## zinc telluride, (001) biaxial strain, ε = +1%
PBE results
remark: doubtful
average high-frequency dielectric constant: 9.194
long-wavelength index of refraction (isotropic average): 3.032
measured: unstrained ZnTe (F-43m): electronic permittivity = 7.28; unstrained ZnTe (zincblende, F-43m): refractive index = 2.7 (300 K)

## stishovite (SiO2) [P42/mnm], at 2 GPa
PBE+D3 results
average high-frequency dielectric constant: 3.439
measured: SiO2 (α-quartz, P3121) at ambient pressure: electronic permittivity = 2.4

## CsGeI3 [R3m], +1% biaxial strain in the (11-20) plane
PBEsol results
remark: doubtful
average high-frequency dielectric constant: 7.590
long-wavelength index of refraction (isotropic average): 2.755

## ordered Mg0.25Zn0.75O [Pmm2, #25], pressure: 10 GPa
PBEsol results
remark: doubtful
average high-frequency dielectric constant: 4.314
long-wavelength index of refraction (isotropic average): 2.077

## wurtzite aluminum antimonide, ε_biax = +1% in the (11-20) plane, all other strains zero
PBE results
remark: doubtful
average high-frequency dielectric constant: 12.04
long-wavelength index of refraction (isotropic average): 3.470
measured: unstrained AlSb (F-43m): refractive index = 3.5 (at the band gap energy); unstrained AlSb (cubic, F-43m): electronic permittivity = 10

## potassium cuprate(III) [Cmcm, #63]
PBEsol results
remark: doubtful
average high-frequency dielectric constant: 3.975
long-wavelength index of refraction (isotropic average): 1.994

## mercuric telluride [P3221, #154]
PBE results
remark: doubtful
average high-frequency dielectric constant: 14.10
long-wavelength index of refraction (isotropic average): 3.755
measured: HgTe (F-43m): refractive index = 3.7; HgTe (zincblende, F-43m): electronic permittivity = 15.2 (77 K)

## GePN3 [Amm2, #38]
PBE results
remark: doubtful
average high-frequency dielectric constant: 4.906
long-wavelength index of refraction (isotropic average): 2.215